DFT results

DFT (r2SCAN) predicts that ZrPdZn11 [No. 12] has a mean Bader charge (Zr) of 1.48 e, a mean Bader charge (Pd) of -0.86 e and a mean Bader charge (Zn) of -0.06 e.
DFT (r2SCAN) predicts that Mg5Ag6Zn [No. 71] (remark: metallic, and in good metals electrons carry most of the heat) has a bulk over shear modulus of 2.35, a longitudinal sound speed of 4.21 km/s, a transverse sound speed of 2.19 km/s, a mean sound speed of 2.45 km/s, a Debye temperature of 281 K and a minimum lattice thermal conductivity of 0.71 W/(m K).
DFT (r2SCAN) gives κ-Zr9Mo4S a mean interband ε2 from 800 to 2500 nm of 50.
r²SCAN+U gives SrCeI4 [No. 15] a states at the Fermi level per eV per atom of its element (Sr 4d) of 0.014, a states at the Fermi level per eV per atom of its element (Ce 5d) of 0.36, a states at the Fermi level per eV per atom of its element (Ce 4f) of 2.57 and a states at the Fermi level per eV per atom of its element (I 5p) of 0.007.
When NaZr2(AsO4)3 (R-3c) is measured, the volume is 15.52 Å³/atom (diffraction). DFT (r2SCAN) gives NZP-type NaZr2(AsO4)3 a volume of 15.7 Å³ per atom.
hybrid DFT (HSE06) gives Sr3LaMn2O8 [No. 38] a sizes of the largest moments within atomic spheres (Mn) of 3.10 μB.
DFT (r2SCAN) gives Ba2MoO5 [No. 107] an electron mass (in the ab plane) of 4.3 m_e and an electron mass (along c) of 2.4 m_e.
DFT (r2SCAN) gives Y3CO2 [No. 71] a mean Bader charge (Y) of 1.82 e, a mean Bader charge (C) of -2.36 e and a mean Bader charge (O) of -1.56 e.